Computed values

vdW-DF2 run on trigonal Se, -1.5% biaxial strain in the (10-10) plane finished: average volume per atom = 30.4 A^3/atom [experiment: unstrained Se (P3121): volume 26.10 Å³/atom (diffraction)]
LDA run on Ag3 F2 S1 in C2/m, monoclinic finished: N(E) within ~0.4 eV of E_F = 0.263 states/eV per atom